Simulation summary

| formula | space group | system | method | remark | result | observed |
|---|---|---|---|---|---|---|
| SnSeTe | - | 2D sheet | r2SCAN | - | wavenumber of the lowest-lying optical phonon at the Brillouin zone centre (negative if imaginary) 86.69 1/cm | - |
| HfWO4 | Pc | - | SevenNet-0 (machine-learned potential) | - | polycrystalline shear modulus in the Voigt-Reuss-Hill approximation 39.04 GPa; polycrystalline Young's modulus (Hill) 108.0 GPa; Voigt-Reuss-Hill Poisson ratio ν_VRH 0.383; polycrystalline longitudinal elastic wave velocity v_l 4.527 km/s; polycrystalline shear wave velocity 1.974 km/s; Θ_D (elastic) 291.7 K | - |
| LaLuAl2O6 | R32 | - | MACE-MPA-0+D3(BJ) (machine-learned potential) | - | ΔH_f -3.56 eV/atom | - |
| Ta5Nb3C8 | R-3m | - | MACE-MPA-0 (machine-learned potential) | without LO-TO splitting | highest-frequency Γ mode without LO–TO splitting 679 1/cm | - |
| Sr3HfMn2O9 | P4/mmm | - | CHGNet 0.3.0 (machine-learned potential) | not the ground state; without LO-TO splitting | highest-frequency Γ mode without LO–TO splitting 679 1/cm | - |
| orthorhombic iridium monosilicide | - | cell parameters taken from PtSi | PBE | - | D(E) averaged from about 0.2 eV below to about 0.2 eV above E_F 0.581 states/eV per atom | - |
| TaNbN2 | Imm2 | - | PET-OMAD-S (machine-learned potential) | - | bulk modulus 308 GPa | - |
| Sn4S7Te | R3m | - | PBEsol | doubtful: the gap is so narrow that the bands may be inverted | electron band mass 0.38 m0 | - |
| Y2O3 | Pccn | - | PBEsol | - | average volume per atom 14.4 Å^3/atom | Y2O3 (Ia-3): volume 15.07 Å³/atom (298 K, diffraction) |
| hexagonal gallium(II) telluride | P63/mmc | - | PBE+D3(BJ) | - | density 5.474 g/cm3; ⟨d_NN⟩ 2.560 Å; unit-cell parameter a 4.075 Å; lattice parameter c 16.65 Å; average Te-site bond length (3 nearest neighbors) 2.680 Å | a = 4.06, c = 16.96 Å (GaS type); GaTe (monoclinic, C2/m): density 5.44 g/cm³ |
| O3-lithium cobaltate | - | [0001] axis strained uniaxially by +1% | PBE | - | ⟨ε_⊥⟩ -0.142 % | - |
| magnesium silicon nitride (MgSiN2) | R-3m | - | SevenNet-0+D3(BJ) (machine-learned potential) | - | total-energy difference E − E_Pna21 202.5 meV atom⁻¹ | - |
| ZrHfO4 | P4/mmm | - | HSE06@PBE | - | calculated bandgap energy 5.32 eV | - |
| Hf3ZrO8 | P1 | - | mBJ | - | electron band mass 1.86 m0 | - |
| PtPdSi2 | Pmn21 | [010] axis strained uniaxially by -1% | PBE | - | average volume per atom 15.2 Å^3/atom | - |
| TeMoO6 | P4mm | - | LDA | - | calculated E_g^dir 1.267 eV | - |